Calculated properties

Crystal & Symmetry & Method & Cell volume per atom [A^3/atom] & expt. \\
\hline
Bi$_{2}$DyO$_{4}$Br & P4/mmm, no. 123 & r2SCAN meta-GGA & 17.4 & volume = 17.17 Å³/atom (diffraction) \\
Ni$_{3}$La$_{2}$ & Cmce, no. 64 & r2SCAN+rVV10 & 18.6 & volume = 19.68 Å³/atom (diffraction) \\
alpha-Co$_{2}$Si & - & r2SCAN meta-GGA & 10.4 & volume = 10.89 Å³/atom (diffraction) \\
Sn$_{4}$Rh$_{4}$Sr$_{3}$ & I-43m, no. 217 & r2SCAN meta-GGA & 24.2 & - \\
hexagonal K6ZnSe4 & P63mc, hexagonal & r2SCAN+rVV10 & 31.5 & - \\
Zr$_{2}$Hf$_{2}$O & C2/m, no. 12 & r2SCAN meta-GGA & 18.7 & - \\
ZrFe3Ge2 & Pnma & r2SCAN meta-GGA & 14.5 & - \\
HfCrGe2 & Pbam & r2SCAN meta-GGA & 16.1 & - \\